First-principles data

revPBE run on PtSSe (space group P-3m1) (remark: doubtful) finished: electronic density of states near the Fermi level (within about 0.2 eV) = 0.153 states/eV per atom
SevenNet-0 (machine-learned potential) run on orthorhombic W2MoSi6 (space group C222) finished: V/N = 13.6 Å3/atom
r2SCAN meta-GGA run on Sc6TaNbO14 (space group C2) finished: harmonic mean of the directional hole effective masses = 1.904 m0
r2SCAN meta-GGA run on cubic vanadium monocarbide, (001) slab, 18.5 Å thick film finished: electronic density of states near the Fermi level (within about 0.2 eV) = 0.517 states/eV per atom
DFT (PBE) run on monoclinic Sc4AlInN6 (space group C2/m), neutral In_Sc (site 1 of 2), 24 atoms per supercell finished: theoretical width of the largest electronic gap close to E_F = 1.291 eV, theoretical HOMO-LUMO energy gap ΔE_HL = 1.291 eV
HSE06 hybrid DFT run on tetragonal Cs2FI (space group P4/mbm), (100) slab, 4.4 Å thick film finished: theoretical minimum vertical band gap = 3.269 eV
DFT (PBEsol) run on monoclinic HfTi2VO8 (space group Pm), Ta_Ti (site 2 of 2), substitution level 1/4 (remark: doubtful: the moment doesn't fit the electron count, so bands are partly filled on this k-mesh) finished: theoretical width of the largest electronic gap close to E_F = 2.613 eV, theoretical HOMO-LUMO energy gap ΔE_HL = 0.000 eV
mBJ run on HfSnGeSiO8 (space group C2) (remark: doubtful) finished: harmonic mean of the directional hole effective masses = 1.931 m0
SevenNet-0 (machine-learned potential) run on AuCuSn2 (space group P-3m1) finished: incompressibility = 75 GPa
DFT (PBE) run on orthorhombic ordered Sn0.5Ge0.5O2 (space group Cmmm), (010) slab, 13.3 Å thick film finished: ionisation energy = 7.43 eV
rigid-ion Morse (force field) run on trigonal Ba2SrTi3O9 (space group P-3m1) finished: arithmetic mean of the Voigt and Reuss shear moduli = 89.56 GPa, VRH Young's modulus = 227.4 GPa, highest Gamma-point phonon wavenumber of the calculated cell = 760.0 cm^-1, Poisson's ratio ν_H in the Hill approximation = 0.270, v_L (polycrystal) = 7.045 km/s, polycrystalline transverse sound velocity = 3.957 km/s
r2SCAN meta-GGA run on monoclinic Hf5NbC6 (space group C2/m), (010) slab, 4.9 Å thick film (remark: doubtful: it includes the strain energy of another functional's geometry) finished: surface energy per unit area = 3.92 J m-2
DFT (PBEsol) run on tetragonal RuCuAl2 (space group P4/mmm), (110) slab, 6.4 Å thick film finished: mean nearest-neighbour distance = 2.548 Å, slab thickness between the outermost nuclei = 4.357 Å, shortest interatomic distance = 2.508 Å
SevenNet-0 (machine-learned potential) run on ZrO2 (space group Pca21) finished: heat of formation = -3.35 eV per atom; vs experiment: ZrO2 (P21/c): formation enthalpy -1101 kJ/mol (at 298.15 K)
r2SCAN meta-GGA run on orthorhombic iron tetraboride, (010) slab, 5.3 Å thick film finished: work function Φ = 5.95 eV
r2SCAN meta-GGA run on monoclinic TaNb3PN3 (space group Pm) finished: electronic density of states near the Fermi level (within about 0.4 eV) = 0.124 states/eV per atom, ΔH_mix relative to TaNb3N4 (Pmm2) and TaNb3P4 (Pmm2) = 222.3 meV atom⁻¹